orthorhombic InVO4 (indium vanadium oxide) [Cmcm], -0.8% strain applied along the [100] axis | DFT-r2SCAN | energy relative to the unstrained cell 0.413 meV/atom | uniaxial stress, positive in tension -1.217 GPa
9R-ZnS | PBEsol+U | calculated band gap 2.25 eV [experimental value: ZnS (phase not stated): band gap 3.6 eV (300 K)]
ε-InSe, biaxially strained by +1.2% in the (0001) plane | r2SCAN+D3(BJ) | strain normal to the (0001) plane -0.964 %
rhombohedral ordered Ba0.5Ca0.5F [R-3m] | DFT-PBEsol | elastic constant C44 19.40 GPa | Poisson's ratio (Hill average) 0.313 | longitudinal speed of sound in a polycrystal 4.305 km/s | transverse speed of sound in a polycrystal 2.246 km/s | elastic Debye temperature 253.3 K
triclinic ordered GaAlSTe0.5Se1.5 [P1] | DFT-PBEsol | hole mass (harmonic mean over directions) 0.451 m_e | shear modulus (Hill average) 20.23 GPa | Young's modulus (Hill average) 49.78 GPa | highest zone-centre vibration of the computed cell 464.1 cm⁻¹ | energy of mixing from GaAlSSe2 and GaAlSTe2 in the Cc structure 2.968 meV/atom | Poisson's ratio (Hill average) 0.230
monoclinic ordered Sr0.5Ca0.5ScPO [Pm] | WC | formation energy -2.22 eV per atom
trigonal SnW3S7Se [P3m1] | DFT (LDA) | density of states within about 0.4 eV of the Fermi level 0.093 states/eV per atom
orthorhombic Al4AsBi3 [Pmm2], in the Al4AsSb3 lattice | DFT-r2SCAN | calculated smallest direct gap 0.542 eV
CuGeAs2 [I-42d] | DFT-PBEsol | elastic constant C33 97.41 GPa | elastic constant C44 20.73 GPa | Poisson's ratio (Hill average) 0.400
BaCu2Se2 [I4/mmm] | B3LYP | calculated band gap 1.75 eV [experimental value: BaCu2Se2 (Pnma): band gap 1.63 eV (diffuse reflectance)]
orthorhombic Sr2OIBr [Ima2] | SevenNet-l3i5+D3(BJ) (machine-learned potential) | bulk modulus 29 GPa
InAl2GaAsP3 [Pm] | DFT-PBEsol | volume 22.1 Å³ per atom
coloradoite (HgTe), biaxially strained by -2.4% in the (001) plane | WC | energy relative to the unstrained cell 5.475 meV/atom | mean in-plane stress, positive in tension -1.051 GPa
Cs4TeSeS4 [Cm] | DFT-PBEsol | mean electron effective mass 0.58 electron masses
SnZr2S2Se4 [C2], on the lattice of SnPt2S2Se4 | rVV10 | lowest optical phonon at the zone centre (negative if imaginary) 39.28 cm⁻¹
tetragonal YZrSb (yttrium zirconium antimonide) [P4/nmm] | SevenNet-0 (machine-learned potential) | formation energy -0.81 eV per atom